{"compound": "MnN2Se2", "space_group": "P-3m1", "system": "ε_biax = -3% in the (0001) plane", "method": "vdW-DF2", "net magnetization [μB per atom]": 0.53}
{"compound": "KrF3", "space_group": "P2_1/c", "system": "external pressure of 1.5 GPa", "method": "evGW@r2SCAN", "calculated bandgap [eV]": 7.84}
{"compound": "MgLi4P2", "space_group": "P4_2/mnm", "method": "EV93", "calculated bandgap [eV]": 0.42}
{"compound": "β-lutetium pyrosilicate", "method": "HSE06", "volume per atom [Å³/atom]": 12.6, "expt.": "volume 12.51 Å³/atom (293 K, diffraction)"}